Simulation summary

crystal	symmetry	system	functional	remark	net magnetic moment μ [μB/atom]	measured
Co3Sn2S2	R-3m	-3% biaxial strain in the (11-20) plane	PBEsol	-	0.1	unstrained Co3Sn2S2 (R-3m): saturation moment per atom 0.1243 μB (powder, magnetisation)
Mg4Mn12CdGa12	I-43m	-	PBE	-	1.3	-
L12 Pt3Ni	Pm-3m	-	PBE	not the ground state; doubtful	0.3	-
FeHf	P-6m2	-	r2SCAN+rVV10	-	0.0	-
Cr3RbF10	Pmma	-	PBE+U	-	0.0	-
MnPTe3	C2	-	rev-vdW-DF2	-	0.0	-
Tl2Ba2CuO6	I4/mmm	+2.25% biaxial strain in the (100) plane	PBE	-	0.0	-
ZnCu3NiCo3	P-6m2	at a pressure of 2 GPa	PBEsol	-	0.6	-
ilmenite TiNiO3	-	-	PBE+U	-	0.4	saturation moment per atom 0.446 μB (in a saturating field, 1.5 K, pulsed-field magnetisation)
CrSBr	Pmmn	-	HSEsol	-	1.0	saturation moment per atom 0.9167 μB (orthorhombic layered van der Waals, single crystal, in a saturating field, magnetization)
ordered Ru2Ge0.5Sn0.5	P-6m2	-	PBE	-	0.2	-
NiFeB2	Amm2	-1.5% uniaxial strain parallel to [100]	PBE	-	0.3	-
Mn2OSe	P-4m2	under biaxial strain of -2% in the (001) plane	PBEsol	-	0.0	-
AlGa2GdO6	Cm	-	PBE	-	0.7	-
ZnFeAlO4	Imma	-	r2SCAN	-	0.0	-
IrFe	R-3m	under biaxial strain of +1.5% in the (0001) plane	PBEsol	-	0.0	-
Ni3TeO6	R3	-	PBEsol	-	0.2	-
CrBr3	R-3	-	rVV10	-	0.8	saturation moment per atom 0.75 μB
ordered MnS0.5Se0.5	R-3m	(11-20) in-plane biaxial strain of +3.6%, no out-of-plane cell relaxation	PBEsol	not the ground state	2.2	-
Mn2CsP2	I4/mmm	under biaxial strain of +0.8% in the (001) plane	PW91	-	0.7	-
L12 Pd3Mn	Pm-3m	-	r2SCAN	-	1.2	-
CrSe2	P-3m1	+3% biaxial strain in the (0001) plane	LDA	-	0.7	-
Nb4MnC2S4	P2/m	+3% uniaxial strain along [100]	LDA	-	0.1	-
NiCoO2	R-3m	-	LDA	-	0.3	-
TiNbHf2O8	P-4m2	-	PBEsol	-	0.0	-
B20 MnSi	-	under biaxial strain of -0.5% in the (001) plane	PBEsol	-	0.5	unstrained MnSi (P213): saturation moment per atom 0.2 μB (magnetization measurement)
α-FeSO4	-	+2.4% uniaxial strain parallel to [100]	LDA+U	-	0.7	-
Co3AlB6O15	R3	-	PBE+U	-	0.0	-
Cr4ScP2	P42/mnm	-	PBE	-	0.0	-
Al2CuCo	P4/mmm	at a pressure of 4 GPa	r2SCAN	-	0.2	-
ZnMn	Pm-3m	using the AgZn cell parameters	revPBE	-	1.9	-
V3Mn3Ga2N2	P-4m2	-	PBEsol	-	0.4	-